formula, space group, functional, result, experimental value
magnesium niobate (MgNb2O6), Pbcn, r²SCAN+D4, average volume per atom 11.3 Å^3/atom, volume = 11.31 Å³/atom (diffraction)
rock-salt lanthanum monosulfide, Fm-3m, revPBE+D3, K_0 88 GPa, bulk modulus = 83 GPa (fcc)
AlB2-type manganese diboride, -, AM05, spin contribution to the Mn magnetic moment 2.02 μ_B, "ordered moment = 2.6 μB (for Mn, 77 K)"
B1 magnesium sulfide, -, "PET-OMATPES (a learned potential that was trained on r²SCAN), at its own relaxed structure and not DFT's", formation energy -1.67 eV atom⁻¹, formation enthalpy = -346 kJ/mol (298.15 K)